DFT results

We ran LAK on NbRu5C4 (P4/mmm) and found that its E_form is 0.78 eV atom⁻¹.
When C7H9NO2S (P1) is calculated with r²SCAN+D3(BJ), the a is 5.005 angstrom, the cell length b is 8.169 angstrom, the cell length c is 9.680 angstrom, the crystal density is 1.508 g/cm^3, the avg. NN distance r_NN is 1.160 angstrom and the min. N–1NN distance is 1.017 angstrom. Measurements on it find a = 5.156, b = 8.325, c = 9.858 Å (single crystal, 295 K, single-crystal X-ray diffraction, on the paper's own axes).
We ran SevenNet-l3i5 (machine-learned potential) on PbSr4Se5 (I4/mmm, #139) (remark: without LO-TO splitting) and found that its highest Γ-point phonon frequency is 155 cm⁻¹.
We ran LAK on Rb2SiAsP (Ima2, #46) (keeping the K2SiAsP lattice) and found that its hole conductivity effective mass (directional harmonic mean) is 0.774 m_0.
When Al3Fe4Ge (P4/mmm, #123) is calculated with optB86b-vdW (remark: doubtful: it includes the strain energy of another functional's geometry), the E_form is -0.30 eV atom⁻¹.
When In2B3N5 (I-4m2, #119) is calculated with PET-OMat-S (machine-learned potential), the average volume per atom is 9.2 Å³/atom.
When Al2Ru (I4/mmm, #139) is calculated with PBEsol, the reflectance (589 nm) is 44.48 %, the refractive index at a wavelength of 589 nm is 4.830, the extinction coefficient at 589 nm is 0.900, the refractive index at a wavelength of 193 nm is 2.194 and the extinction coefficient at 193 nm is 2.931.
When WCo3 (Pm-3n) is calculated with PET-OMat-S (machine-learned potential), the E_form is 0.11 eV atom⁻¹.
We ran PBEsol on CuZn3S4 (P-43m, #215) (uniaxial [111] strain of +2%) and found that its average volume per atom is 18.8 Å³/atom.
When Ga5In2As7 (R3m, #160) is calculated with r2SCAN, the average volume per atom is 24.4 Å³/atom.
When C10H8Br2Cl2N2Pt (P-1, #2) (under an applied pressure of 4 GPa) is calculated with r²SCAN+D3(BJ), the distance from C to its farthest first-shell neighbor is 1.382 angstrom and the volume change is -14.96 %.
When CdPb2H6 (I4/mmm, #139) is calculated with LDA, the near-Fermi-level density of states (DOS, window half-width ≈ 0.2 eV) is 0.118 states/eV per atom.